Computed values

Q: What does revTPSS give for zinc-blende CuCl (space group F-43m)?
A: The Voigt-Reuss-Hill Poisson ratio ν_VRH is 0.454, the aggregate compressional wave velocity VP is 3.844 km/s, the transverse sound velocity vt of the polycrystalline aggregate is 1.115 km/s and the Debye temperature from elastic wave velocities is 141.2 K.
When it is measured, the Poisson's ratio is 0.396 (zincblende, Hill average from single-crystal stiffnesses, ultrasonic pulse), the longitudinal speed of sound is 3.512 km/s (zincblende, Hill average from single-crystal stiffnesses, ultrasonic pulse), the transverse speed of sound is 1.456 km/s (zincblende, Hill average from single-crystal stiffnesses, ultrasonic pulse) and the Debye temperature is 179 K.

Q: What does PBEsol give for cubic Mo-Pt compound Mo₃Pt (space group Pm3̄m)?
A: The Voigt-Reuss-Hill Poisson ratio ν_VRH is 0.301, the aggregate compressional wave velocity VP is 5.935 km/s, the transverse sound velocity vt of the polycrystalline aggregate is 3.166 km/s and the Debye temperature from elastic wave velocities is 425.8 K.

Q: What does r²SCAN give for half-Heusler NiScSb (space group F4̄3m)?
A: The Voigt-Reuss-Hill Poisson ratio ν_VRH is 0.231, the aggregate compressional wave velocity VP is 5.639 km/s, the transverse sound velocity vt of the polycrystalline aggregate is 3.337 km/s and the Debye temperature from elastic wave velocities is 414.7 K.

Task: estimate the WC result for cubic Pd-Au compound PdAu (space group Pm3̄m).
Answer: Voigt-Reuss-Hill Poisson ratio ν_VRH 0.394

Task: estimate the r²SCAN result for cubic palladium (space group Fd3̄m).
Answer: Voigt-Reuss-Hill Poisson ratio ν_VRH 0.352, aggregate compressional wave velocity VP 4.590 km/s, transverse sound velocity vt of the polycrystalline aggregate 2.191 km/s and Debye temperature from elastic wave velocities 292.4 K
Measurements on Pd (Fm-3m) find a longitudinal speed of sound of 4372 m/s (polycrystal, 293 K). Measurements on Pd (fcc, Fm-3m) find a Poisson's ratio of 0.39 (298 K, annealed) and a transverse speed of sound of 1900 m/s. Measurements on Pd (phase not stated) find a Debye temperature of 275 K (calorimetric, from data near half the Debye temperature).

Task: estimate the LDA result for cubic Si₃As₄ (space group P4̄3m).
Answer: Voigt-Reuss-Hill Poisson ratio ν_VRH 0.237, aggregate compressional wave velocity VP 5.360 km/s, transverse sound velocity vt of the polycrystalline aggregate 3.146 km/s and Debye temperature from elastic wave velocities 378.0 K

Task: estimate the r²SCAN result for cubic BaTiO3 (space group Pm-3m).
Answer: Voigt-Reuss-Hill Poisson ratio ν_VRH 0.229, aggregate compressional wave velocity VP 7.481 km/s, transverse sound velocity vt of the polycrystalline aggregate 4.433 km/s and Debye temperature from elastic wave velocities 625.3 K
As measured, BaTiO3 (P4mm) has a Poisson's ratio of 0.34 (296 K), a longitudinal speed of sound of 5470 m/s (298 K, poled ceramic, along poling axis, constant D (piezoelectrically stiffened)) and a transverse speed of sound of 3160 m/s (298 K, poled ceramic, constant D (piezoelectrically stiffened)).

Task: estimate the PBE result for Mg4Bi2BrCl (space group P2/m).
Answer: Voigt-Reuss-Hill Poisson ratio ν_VRH 0.370, aggregate compressional wave velocity VP 3.400 km/s, transverse sound velocity vt of the polycrystalline aggregate 1.545 km/s and Debye temperature from elastic wave velocities 159.9 K

Task: estimate the PBEsol result for zinc-blende cadmium sulfide.
Answer: Voigt-Reuss-Hill Poisson ratio ν_VRH 0.369, aggregate compressional wave velocity VP 4.203 km/s, transverse sound velocity vt of the polycrystalline aggregate 1.914 km/s and Debye temperature from elastic wave velocities 220.7 K
In the lab, CdS (P63mc) shows a Poisson's ratio of 0.38 and a transverse speed of sound of 1.8 km/s (300 K). In the lab, CdS (hexagonal, point group 6mm, P63mc) shows a longitudinal speed of sound of 4500 m/s (single crystal, extensional mode). In the lab, CdS (wurtzite, P63mc) shows a Debye temperature of 219 K (0 K).

Task: estimate the rev-vdW-DF2 result for zinc-blende aluminum nitride.
Answer: Voigt-Reuss-Hill Poisson ratio ν_VRH 0.246, theoretical Vickers hardness (Hv, empirical model) 18.23 GPa, aggregate compressional wave velocity VP 10.58 km/s, transverse sound velocity vt of the polycrystalline aggregate 6.139 km/s and Debye temperature from elastic wave velocities 922.5 K
In the lab, AlN (P63mc) shows a Poisson's ratio of 0.25 (ceramic, 298 K), a Knoop hardness of 1200 kgf/mm² (ceramic, 100 g load) and a longitudinal speed of sound of 10.72 km/s (ceramic, hot pressed, 2 um grains, 1% voids). In the lab, AlN (hexagonal, P63mc) shows a Debye temperature of 950 K (from elastic constants, from polycrystalline elastic constants). In the lab, AlN (wurtzite, P63mc) shows a transverse speed of sound of 6333 m/s.

Task: estimate the PBE result for cubic perovskite TaSrO₃.
Answer: Voigt-Reuss-Hill Poisson ratio ν_VRH 0.309, aggregate compressional wave velocity VP 6.101 km/s, transverse sound velocity vt of the polycrystalline aggregate 3.207 km/s and Debye temperature from elastic wave velocities 449.4 K

Q: What does PBEsol give for HgF2 (space group Fm-3m) (on the lattice of CdF2)?
A: The Voigt-Reuss-Hill Poisson ratio ν_VRH is 0.404, the aggregate compressional wave velocity VP is 4.410 km/s, the transverse sound velocity vt of the polycrystalline aggregate is 1.771 km/s and the Debye temperature from elastic wave velocities is 252.8 K.

Task: estimate the r²SCAN result for C15 Ir₂Th.
Answer: Voigt-Reuss-Hill Poisson ratio ν_VRH 0.334, aggregate compressional wave velocity VP 4.231 km/s, transverse sound velocity vt of the polycrystalline aggregate 2.112 km/s and Debye temperature from elastic wave velocities 265.1 K
As measured, it has a Debye temperature of 230 K (calorimetric, T³ term of the low-temperature heat capacity).

Task: estimate the r²SCAN result for AuCu3-type Tl₃Y.
Answer: Voigt-Reuss-Hill Poisson ratio ν_VRH 0.353, aggregate compressional wave velocity VP 2.660 km/s, transverse sound velocity vt of the polycrystalline aggregate 1.268 km/s and Debye temperature from elastic wave velocities 142.4 K

Task: estimate the PBEsol result for spinel zinc gallate.
Answer: Voigt-Reuss-Hill Poisson ratio ν_VRH 0.309, aggregate compressional wave velocity VP 6.938 km/s, transverse sound velocity vt of the polycrystalline aggregate 3.649 km/s and Debye temperature from elastic wave velocities 557.3 K

Task: estimate the r²SCAN result for cubic HgAl₂Se₄ (mercury aluminum selenide) (space group Fd3̄m).
Answer: Voigt-Reuss-Hill Poisson ratio ν_VRH 0.328, aggregate compressional wave velocity VP 4.287 km/s, transverse sound velocity vt of the polycrystalline aggregate 2.171 km/s and Debye temperature from elastic wave velocities 254.5 K